crystal, symmetry, system, method, result, experiment
Ag3Pd5Ni2, Pm, -, SevenNet-0 (machine-learned potential), volume 15.3 Å^3/atom, -
Mg3BN3, P4/mmm, +2.4% uniaxial strain along [110], M06, computed E_gap 2.36 eV, -
Hf2TaNbGe2, Immm, -, PET-OMAD-S (machine-learned potential), isotropic shear modulus μ (Hill approximation) 65.34 GPa; Young's modulus (Voigt–Reuss–Hill average) 170.8 GPa; Poisson's ratio (Voigt–Reuss–Hill average) 0.307; aggregate compressional wave velocity VP 4.418 km/s; transverse sound velocity vt of the polycrystalline aggregate 2.333 km/s; Debye characteristic temperature from elastic data 296.9 K, -
SrSnO3, Imma, +2.25% shear strain between [001] and [100], HSE06, computed E_gap 3.48 eV, unstrained SrSnO3 (Pnma): band gap = 4.1 eV
ZnGa2SiAs3P, Cm, -, r2SCAN, computed E_gap 1.43 eV, -
Cd3ZnSe3Te, Cm, -1.5% uniaxial strain along [100], PBEsol, volume 27.9 Å^3/atom, -
Ca2MgO3, P-3m1, -, DD-RSH-CAM, computed E_gap 7.66 eV, -
AlPTe3Se, P1, -, PBEsol, formation energy -0.10 eV/atom, -